| Formula | Symmetry | System | Functional | Remark | Result | experimental value |
|---|---|---|---|---|---|---|
| HfTi2VO8 | P-1 | - | SevenNet-l3i5 (machine-learned potential) | - | isotropic aggregate V_S 4.026 km s⁻¹; Debye temperature derived from elastic moduli 601.3 K | - |
| calcite-type ScBO3 | R-3c | Ge substituting for B, 1 in 8 | r2SCAN+rVV10 | - | M_tot per cell 1 μB; maximum spin magnetic moment on a single atom 0.367 μB | - |
| monoclinic CsBSe3(001) surface | P2_1/c | 11.8 Å thick | GGA-PBEsol | - | mean nearest-neighbor separation 2.339 Å; z_max − z_min of the slab's atomic positions 12.57 Å; smallest interatomic separation 1.879 Å | - |
| VNbS4 | Cmmm | (010) surface, 16.6 Å film | GGA-PBE | - | calculated bandgap energy 0.00 eV | - |
| SnSe | - | (001) slab, ca. 12 Å thick | DFT-LDA | - | IP 4.47 eV | - |
| cubic CrMo3 | Fm-3m | - | MACE-MPA-0 (machine-learned potential) | - | mean atomic volume 14.7 A^3/atom | - |
| orthorhombic WMn(010) surface | Cmmm | 8.6 Å thick | GGA-PBEsol | - | net magnetic moment μ 0.69 μ_B/atom | - |
| SnPbSi2Ge4 | I-4 | - | r²SCAN | - | energy relative to the composition-weighted average of SnSiGe2 and PbSiGe2 in their I-42d forms 2.104 meV atom⁻¹ | - |
| hexagonal close-packed Ni(10-10) surface | - | 17.2 Å thick | r²SCAN | - | net magnetic moment μ 0.73 μ_B/atom | - |
| Pb4SnS3Te2 | I4mm | (010) surface, 6.2 Å film | r²SCAN | - | IP 3.86 eV | - |
| Rh | Fm-3m | Ag substituting for Rh, 1 in 27 | MACE-MPA-0 (machine-learned potential) | - | substitution energy E_sub 1.13 eV | - |
| ZnCl2 | R-3m | - | PBE+D3(BJ) | - | mean atomic volume 21.2 A^3/atom | ZnCl2 (P21/c): volume = 25.33 Å³/atom (diffraction) |
| rhombohedral TaS2 | R-3m | 2D sheet, 2 layers thick | GGA-PBE | - | work function φ 5.17 eV | TaS2 (P63/mmc): work function = 5.6 eV |
| Al4HfZrC5 | Cm | Si substituting for C (site 5 of 5), 1 in 15 | PET-OMAD-S (machine-learned potential) | - | substitution energy E_sub 1.50 eV | - |
| hexagonal NbWS2Se2 | P-6m2 | neutral Nb vacancy, 24-atom supercell | PBE+D3(BJ) | doubtful | average DOS within approximately ±0.4 eV of the Fermi level 0.234 states/eV per atom | - |
| monoclinic ScNbO4 | P2_1 | - | HSE | - | calculated width of the largest electronic gap close to E_F 4.362 eV; calculated ε(lowest unoccupied) − ε(highest occupied) 4.362 eV | ScNbO4 (monoclinic wolframite-type, P2/c): band gap = 4.8 eV (powder, UV-vis diffuse reflectance) |